Calculated properties

* Cs1 Hf2 N3 [P3̄m1]: r²SCAN, harmonic lowest optical phonon at Γ (negative if imaginary) by r2SCAN 49 cm⁻¹, highest phonon at Γ without the LO shift by r2SCAN 627 cm⁻¹, lowest phonon among the waves that double the cell (negative if imaginary) by r2SCAN 28 cm⁻¹, most imaginary phonon (negative, or 0 if there is none) by r2SCAN 0 cm⁻¹, top of the phonon spectrum by r2SCAN 663 cm⁻¹, mean phonon frequency by r2SCAN 306 cm⁻¹
* pyrochlore gadolinium titanate: harmonic phonons (r²SCAN, with PBEsol's Born charges) lowest optical phonon at Γ (negative if imaginary) by r2SCAN 10 cm⁻¹, highest phonon at Γ without the LO shift by r2SCAN 768 cm⁻¹, lowest phonon among the waves that double the cell (negative if imaginary) by r2SCAN 26 cm⁻¹, most imaginary phonon (negative, or 0 if there is none) by r2SCAN 0 cm⁻¹, top of the phonon spectrum by r2SCAN 794 cm⁻¹, mean phonon frequency by r2SCAN 332 cm⁻¹
* Pb26TeSe27 [I4/mmm]: r²SCAN, harmonic lowest optical phonon at Γ (negative if imaginary) by r2SCAN -42 cm⁻¹, highest phonon at Γ without the LO shift by r2SCAN 159 cm⁻¹, most imaginary phonon (negative, or 0 if there is none) by r2SCAN -42 cm⁻¹, top of the phonon spectrum by r2SCAN 161 cm⁻¹
* Sr3Ir2O9 [R-3c]: harmonic phonons (r²SCAN, with PBEsol+U's Born charges) lowest optical phonon at Γ (negative if imaginary) by r2SCAN -63 cm⁻¹, highest phonon at Γ without the LO shift by r2SCAN 775 cm⁻¹, lowest phonon among the waves that double the cell (negative if imaginary) by r2SCAN -14 cm⁻¹, most imaginary phonon (negative, or 0 if there is none) by r2SCAN -63 cm⁻¹, top of the phonon spectrum by r2SCAN 777 cm⁻¹
* Ni [P63/mmc]: r²SCAN, harmonic lowest optical phonon at Γ (negative if imaginary) by r2SCAN 107 cm⁻¹, highest phonon at Γ without the LO shift by r2SCAN 294 cm⁻¹, lowest phonon among the waves that double the cell (negative if imaginary) by r2SCAN -146 cm⁻¹, most imaginary phonon (negative, or 0 if there is none) by r2SCAN -146 cm⁻¹, top of the phonon spectrum by r2SCAN 307 cm⁻¹
* La2 N4 Sc1 Zr1 [P2/m]: r²SCAN, harmonic lowest optical phonon at Γ (negative if imaginary) by r2SCAN 86 cm⁻¹, highest phonon at Γ without the LO shift by r2SCAN 561 cm⁻¹, lowest phonon among the waves that double the cell (negative if imaginary) by r2SCAN 74 cm⁻¹, most imaginary phonon (negative, or 0 if there is none) by r2SCAN 0 cm⁻¹, top of the phonon spectrum by r2SCAN 561 cm⁻¹, mean phonon frequency by r2SCAN 280 cm⁻¹
* Ca1 H6 N2 O6 P2 [P3̄]: r²SCAN+rVV10, harmonic lowest optical phonon at Γ (negative if imaginary) by r2SCAN 93 cm⁻¹, highest phonon at Γ without the LO shift by r2SCAN 3081 cm⁻¹, lowest phonon among the waves that double the cell (negative if imaginary) by r2SCAN 81 cm⁻¹, most imaginary phonon (negative, or 0 if there is none) by r2SCAN 0 cm⁻¹, top of the phonon spectrum by r2SCAN 3131 cm⁻¹, mean phonon frequency by r2SCAN 954 cm⁻¹
* Be2 Y1 [Fd3̄m]: r²SCAN, harmonic lowest optical phonon at Γ (negative if imaginary) by r2SCAN 144 cm⁻¹, highest phonon at Γ without the LO shift by r2SCAN 461 cm⁻¹, lowest phonon among the waves that double the cell (negative if imaginary) by r2SCAN 95 cm⁻¹, most imaginary phonon (negative, or 0 if there is none) by r2SCAN 0 cm⁻¹, top of the phonon spectrum by r2SCAN 461 cm⁻¹, mean phonon frequency by r2SCAN 271 cm⁻¹
* yttrium metaborate (YB₃O₆) [Ibam]: r²SCAN, harmonic lowest optical phonon at Γ (negative if imaginary) by r2SCAN 53 cm⁻¹, highest phonon at Γ without the LO shift by r2SCAN 1418 cm⁻¹, lowest phonon among the waves that double the cell (negative if imaginary) by r2SCAN -62 cm⁻¹, most imaginary phonon (negative, or 0 if there is none) by r2SCAN -62 cm⁻¹, top of the phonon spectrum by r2SCAN 1547 cm⁻¹
* Nb1 O4 Tl1 [P2/c]: r²SCAN, harmonic lowest optical phonon at Γ (negative if imaginary) by r2SCAN 84 cm⁻¹, highest phonon at Γ without the LO shift by r2SCAN 775 cm⁻¹, lowest phonon among the waves that double the cell (negative if imaginary) by r2SCAN 46 cm⁻¹, most imaginary phonon (negative, or 0 if there is none) by r2SCAN 0 cm⁻¹, top of the phonon spectrum by r2SCAN 792 cm⁻¹, mean phonon frequency by r2SCAN 333 cm⁻¹
* NbFeSn [F-43m]: r²SCAN, harmonic lowest optical phonon at Γ (negative if imaginary) by r2SCAN 196 cm⁻¹, highest phonon at Γ without the LO shift by r2SCAN 259 cm⁻¹, lowest phonon among the waves that double the cell (negative if imaginary) by r2SCAN 91 cm⁻¹, most imaginary phonon (negative, or 0 if there is none) by r2SCAN 0 cm⁻¹, top of the phonon spectrum by r2SCAN 268 cm⁻¹, mean phonon frequency by r2SCAN 179 cm⁻¹
* PrCu16Zn7AlGe7S32 [Cm]: r²SCAN, harmonic lowest optical phonon at Γ (negative if imaginary) by r2SCAN 37 cm⁻¹, highest phonon at Γ without the LO shift by r2SCAN 469 cm⁻¹, lowest phonon among the waves that double the cell (negative if imaginary) by r2SCAN 28 cm⁻¹, most imaginary phonon (negative, or 0 if there is none) by r2SCAN 0 cm⁻¹, top of the phonon spectrum by r2SCAN 471 cm⁻¹, mean phonon frequency by r2SCAN 210 cm⁻¹
* Cd20PdSe21 [C2/m]: r²SCAN, harmonic lowest optical phonon at Γ (negative if imaginary) by r2SCAN 31 cm⁻¹, highest phonon at Γ without the LO shift by r2SCAN 200 cm⁻¹, lowest phonon among the waves that double the cell (negative if imaginary) by r2SCAN -32 cm⁻¹, most imaginary phonon (negative, or 0 if there is none) by r2SCAN -32 cm⁻¹, top of the phonon spectrum by r2SCAN 201 cm⁻¹
* Al2 Li2 O16 Te1 W3 [P2]: r²SCAN, harmonic lowest optical phonon at Γ (negative if imaginary) by r2SCAN 78 cm⁻¹, highest phonon at Γ without the LO shift by r2SCAN 938 cm⁻¹, lowest phonon among the waves that double the cell (negative if imaginary) by r2SCAN 40 cm⁻¹, most imaginary phonon (negative, or 0 if there is none) by r2SCAN 0 cm⁻¹, top of the phonon spectrum by r2SCAN 958 cm⁻¹, mean phonon frequency by r2SCAN 431 cm⁻¹
* Au6 Ba2 Cu32 La18 Rb1 [R3̄m]: r²SCAN, harmonic lowest optical phonon at Γ (negative if imaginary) by r2SCAN 4 cm⁻¹, highest phonon at Γ without the LO shift by r2SCAN 195 cm⁻¹, lowest phonon among the waves that double the cell (negative if imaginary) by r2SCAN 1 cm⁻¹, most imaginary phonon (negative, or 0 if there is none) by r2SCAN 0 cm⁻¹, top of the phonon spectrum by r2SCAN 205 cm⁻¹, mean phonon frequency by r2SCAN 104 cm⁻¹
* B1 Ir3 Y1 [Pm3̄m]: r²SCAN, harmonic lowest optical phonon at Γ (negative if imaginary) by r2SCAN 83 cm⁻¹, highest phonon at Γ without the LO shift by r2SCAN 565 cm⁻¹, lowest phonon among the waves that double the cell (negative if imaginary) by r2SCAN 73 cm⁻¹, most imaginary phonon (negative, or 0 if there is none) by r2SCAN 0 cm⁻¹, top of the phonon spectrum by r2SCAN 714 cm⁻¹, mean phonon frequency by r2SCAN 230 cm⁻¹
* lithium orthomolybdate (Li₂MoO₄) [Fd3̄m]: r²SCAN, harmonic lowest optical phonon at Γ (negative if imaginary) by r2SCAN 128 cm⁻¹, highest phonon at Γ without the LO shift by r2SCAN 910 cm⁻¹, lowest phonon among the waves that double the cell (negative if imaginary) by r2SCAN 75 cm⁻¹, most imaginary phonon (negative, or 0 if there is none) by r2SCAN 0 cm⁻¹, top of the phonon spectrum by r2SCAN 926 cm⁻¹, mean phonon frequency by r2SCAN 381 cm⁻¹
* Ge1 Sc1 Ta1 [P4/nmm]: r²SCAN, harmonic lowest optical phonon at Γ (negative if imaginary) by r2SCAN 128 cm⁻¹, highest phonon at Γ without the LO shift by r2SCAN 239 cm⁻¹, lowest phonon among the waves that double the cell (negative if imaginary) by r2SCAN 45 cm⁻¹, most imaginary phonon (negative, or 0 if there is none) by r2SCAN 0 cm⁻¹, top of the phonon spectrum by r2SCAN 244 cm⁻¹, mean phonon frequency by r2SCAN 174 cm⁻¹
* Be2 La1 Pt3 [P6/mmm]: r²SCAN, harmonic lowest optical phonon at Γ (negative if imaginary) by r2SCAN 74 cm⁻¹, highest phonon at Γ without the LO shift by r2SCAN 541 cm⁻¹, lowest phonon among the waves that double the cell (negative if imaginary) by r2SCAN 40 cm⁻¹, most imaginary phonon (negative, or 0 if there is none) by r2SCAN 0 cm⁻¹, top of the phonon spectrum by r2SCAN 579 cm⁻¹, mean phonon frequency by r2SCAN 213 cm⁻¹
* hafnium(IV) carbide (HfC) [P6₃/mmc]: r²SCAN, harmonic lowest optical phonon at Γ (negative if imaginary) by r2SCAN 69 cm⁻¹, highest phonon at Γ without the LO shift by r2SCAN 705 cm⁻¹, lowest phonon among the waves that double the cell (negative if imaginary) by r2SCAN 37 cm⁻¹, most imaginary phonon (negative, or 0 if there is none) by r2SCAN 0 cm⁻¹, top of the phonon spectrum by r2SCAN 705 cm⁻¹, mean phonon frequency by r2SCAN 358 cm⁻¹
* K2PdS [Cmcm]: r²SCAN, harmonic lowest optical phonon at Γ (negative if imaginary) by r2SCAN 75 cm⁻¹, highest phonon at Γ without the LO shift by r2SCAN 283 cm⁻¹, lowest phonon among the waves that double the cell (negative if imaginary) by r2SCAN 41 cm⁻¹, most imaginary phonon (negative, or 0 if there is none) by r2SCAN 0 cm⁻¹, top of the phonon spectrum by r2SCAN 286 cm⁻¹, mean phonon frequency by r2SCAN 133 cm⁻¹
* Al7 Be1 O48 Ta16 [Cmmm], element: Be: harmonic phonons (r²SCAN, with PBEsol+U's Born charges) lowest optical phonon at Γ (negative if imaginary) by r2SCAN -295 cm⁻¹, highest phonon at Γ without the LO shift by r2SCAN 855 cm⁻¹, lowest phonon among the waves that double the cell (negative if imaginary) by r2SCAN -295 cm⁻¹, most imaginary phonon (negative, or 0 if there is none) by r2SCAN -295 cm⁻¹, top of the phonon spectrum by r2SCAN 857 cm⁻¹
* thortveitite-type magnesium diarsenate: r²SCAN, harmonic lowest optical phonon at Γ (negative if imaginary) by r2SCAN -83 cm⁻¹, highest phonon at Γ without the LO shift by r2SCAN 1006 cm⁻¹, lowest phonon among the waves that double the cell (negative if imaginary) by r2SCAN -74 cm⁻¹, most imaginary phonon (negative, or 0 if there is none) by r2SCAN -83 cm⁻¹, top of the phonon spectrum by r2SCAN 1079 cm⁻¹; vs expt.: highest zone-centre phonon 1006 cm⁻¹ (powder, highest infrared absorption maximum)
* Be1 Pb26 S27 [R3m]: r²SCAN+rVV10, harmonic lowest optical phonon at Γ (negative if imaginary) by r2SCAN 34 cm⁻¹, highest phonon at Γ without the LO shift by r2SCAN 592 cm⁻¹, top of the phonon spectrum by r2SCAN 594 cm⁻¹